DFT results

## hcp Nb [P63/mmc]
DFT-PBE results
electronic density of states near the Fermi level (within about 0.2 eV): 1.399 states/eV per atom

## Hf2TiS3Se3 [Cm], +0.75% biaxial strain in the (001) plane
DFT-HSE06 results
calculated band gap: 0.95 eV

## Al₂LaO₆Y [P4/mmm]
r2SCAN+D3(BJ)-ATM results
formation energy from the elements: -3.61 eV/atom

## matlockite-type BaClF, constrained to the BaFBr lattice
CHGNet 0.3.0 (machine-learned potential) results
remark: without LO-TO splitting
maximum zone-center phonon frequency (no LO-TO splitting): 212 cm-1

## PdPtSi₂ [Pmc2₁], biaxially strained by +1.2% in the (010) plane
MACE-MPA-0 (machine-learned potential) results
energy relative to the unstrained structure: 2.866 meV/atom
mean in-plane stress σ∥ (positive = tensile): 2.506 GPa

## ordered Ge₀.₅Sn₀.₅S₂, nanosheet
HSE06+D3(BJ) results
E_vac − E_VBM: 7.08 eV

## In4AlSbAs6 [C222]
DFT-HSE06 results
calculated band gap: 0.00 eV

## GeO₈SiSn₂ [Cmm2]
DFT-r2SCAN results
remark: doubtful: it includes the strain energy of another functional's geometry
formation energy from the elements: -2.09 eV/atom

## C₂Na₂Pd [P3̄m1]
DFT (LDA) results
remark: doubtful
harmonic mean of the directional hole effective masses: 0.738 mₑ

## AgBrClLi [P4/mmm]
PBE+D3 results
me*: 0.28 mₑ

## GeIr [Pnma], biaxially strained by -0.5% in the (001) plane
DFT-r2SCAN results
cell length a: 5.542 Å
unit-cell edge length b: 3.577 Å
c-axis lattice parameter: 6.303 Å
mass per unit volume: 14.08 g/cm^3
mean distance to the closest neighbouring atom: 2.483 Å
smallest first-neighbour distance of iridium: 2.483 Å
measured: GeIr (orthorhombic MnP-type, Pnma): a = 5.605, b = 3.484, c = 6.296 Å (Pnma setting, single crystal X-ray diffraction, on the paper's own axes)

## FeNbO₆Pb₂ [P4/mmm], ε_[001] = -1%, uniaxial
DFT-PBE results
remark: not the ground state
average volume per atom: 13.0 Å³ per atom

## Al₄Cu₃Pt [P4/mmm], biaxially strained by -1.5% in the (001) plane
EAM (force field) results
remark: doubtful: it relaxed to a cell whose proportions differ from the given one's by over 8%
average volume per atom: 14.5 Å³ per atom

## GeMgN₂ [P3m1]
DFT-r2SCAN results
remark: doubtful: it includes the strain energy of another functional's geometry
formation energy from the elements: -0.49 eV/atom

## InSbNP [P3m1], -1% biaxial strain in the (0001) plane
PBE+D3(BJ) results
lattice strain perpendicular to the (0001) planes: 0.355 %

## Cs3ZnCl5 [I4/mcm]
DFT-PBE results
calculated band gap: 4.49 eV